- MgPbCdZnTe4 (P2/m): HSE (remark: doubtful: the gap is so narrow that the bands may be inverted) hole effective mass (harmonic mean over directions) 0.254 m_e
- lutetium scandium gallium nitride LuSc3GaN5 (No. 160): HSE calculated bandgap energy 1.33 eV
- indium sulfide In3S (No. 166): LAK mean density of states in a window of roughly ±0.2 eV centred on EF 0.304 states/eV per atom, Fermi velocity averaged over the Fermi surface 8.154 10⁵ m/s
- CaMnSe2O8 (No. 12): GGA-PBEsol volume 14.0 A^3/atom
- intermetallic Mo3Al5 (No. 42): HSEsol volume 15.0 A^3/atom
- magnesium cadmium tin oxide MgCd3Sn2O8 (No. 166): PET-OMat-S+D3(BJ) (machine-learned potential) (remark: without LO-TO splitting) highest optical phonon frequency at Γ 646 cm^-1
- InAlBP3 (No. 8), +2.4% [010] uniaxial strain: WC energy difference ΔE with respect to the unstrained lattice 4.123 meV atom⁻¹, uniaxial stress (+ tensile, − compressive) 3.042 GPa
- TiSi4TaC6 (No. 156), (10-10) biaxial strain, ε∥ = +2.4%, ε⊥ = 0: N12 energy difference ΔE with respect to the unstrained lattice 19.52 meV atom⁻¹, average in-plane stress (tensile positive) 11.42 GPa
- beryllium magnesium zinc telluride BeMg2Zn2Te5 (No. 160): GGA-PBEsol lattice parameter a 4.306 Å, c-axis length 53.69 Å, crystal density 4.776 g/cm³, average distance from each atom to its closest neighbor 2.610 Å, minimum distance from Te to its nearest neighbors 2.423 Å, largest Te–ligand distance in the first coordination shell 2.784 Å
- Ca2Nb2O7 (calcium pyroniobate) (No. 12): GGA-PBEsol volume 15.8 A^3/atom [lab value: Ca2Nb2O7 (Pna21): volume 12.72 Å³/atom (diffraction)]
- LaMnGa (P4/nmm): r²SCAN (remark: not the ground state; doubtful) shear modulus (VRH average) 30.09 GPa, Young's modulus (Voigt–Reuss–Hill average) 75.97 GPa, elastic stiffness c11 114.3 GPa, elastic stiffness c12 19.37 GPa, elastic stiffness c13 36.53 GPa, elastic stiffness c33 71.30 GPa
- intermetallic MnFeZn4 (No. 123), +1.6% [100] uniaxial strain: DFT-LDA magnetic moment 0.84 μ_B/atom
- intermetallic HfLu2Au (No. 123): GGA-PBEsol E_form -0.37 eV per atom
- intermetallic LiTaRuSn (No. 216): DD-r²SCANH calculated bandgap energy 1.11 eV
- intermetallic Mn3Ir (No. 223): r²SCAN-L (remark: not the ground state) mean density of states in a window of roughly ±0.2 eV centred on EF 1.254 states/eV per atom, spin polarization around the Fermi energy 57.00 %, largest local magnetic moment (spin contribution) 2.014 μB [lab value: Mn3Ir (L12 (AuCu3 type), Pm-3m): ordered moment 2.6 μB (for Mn)]
- calcium rhodium copper boride Ca2Rh3Cu2B4 (No. 69): GGA-PBEsol lowest q = 0 optical phonon frequency ν_opt (minus sign if imaginary) 47.09 cm^-1
- Ga2AlN2As (No. 156): PET-MAD-S 1.6 (machine-learned potential) elastic stiffness c44 59.96 GPa, VRH Poisson's ratio 0.306, speed of sound (longitudinal, polycrystalline) 6.330 km s⁻¹, shear sound speed (polycrystalline) 3.347 km s⁻¹, Debye temperature from elastic wave velocities 459.7 K
- Ru5Ge (P-3m1): PET-OMat-S (machine-learned potential) volume 14.1 A^3/atom
- cadmium tin selenide CdSnSe2 (No. 12): PET-OMAD-S (machine-learned potential) volume 24.1 A^3/atom
- intermetallic Sr2PtAl2Ga (No. 187): HSE mean density of states in a window of roughly ±0.2 eV centred on EF 0.637 states/eV per atom
- sodium indium iodide Na4InI5 (No. 71), keeping the Na4AgI5 lattice: PET-MAD-S 1.6 (machine-learned potential) (remark: without LO-TO splitting) highest optical phonon frequency at Γ 172 cm^-1
- Hf4AlC2As (P-6m2): r²SCAN room-temperature resistivity 28.4 μΩ cm
- erbium platinum phosphide ErPtP (No. 216): SOGGA11 magnetic moment 0.94 μ_B/atom
- Ni2B (dinickel boride) (No. 140), (001) biaxial strain, ε∥ = +2%, ε⊥ = 0: PET-MAD-S 1.6 (machine-learned potential) (remark: without LO-TO splitting) highest optical phonon frequency at Γ 439 cm^-1
- aluminum titanium oxide Al2Ti4O11 (No. 2): r²SCAN+D3(BJ) volume 13.4 A^3/atom
- intermetallic NbCo2Cu (No. 225), (001) biaxial strain, ε = +0.75%: SCAN calculated bandgap energy 0.00 eV
- CdAlSbTe (No. 8): DFT-LDA calculated bandgap energy 0.77 eV
- RbNa2BN2 (No. 139): DD-r²SCANH calculated bandgap energy 4.54 eV
- CaSnO3 (calcium stannate) (No. 63): PBEsol+D3 relative energy E_rel (reference: R-3 structure) 1.14 meV atom⁻¹
- Zr2N2Se (No. 194): GGA-PBEsol volume 14.9 A^3/atom
- CaIr2SiGe (No. 107): r²SCAN room-temperature resistivity 13.4 μΩ cm
- gupeiite (triiron silicide), -3.6% [110] uniaxial strain: MACE-MPA-0 (machine-learned potential) (remark: without LO-TO splitting) highest optical phonon frequency at Γ 319 cm^-1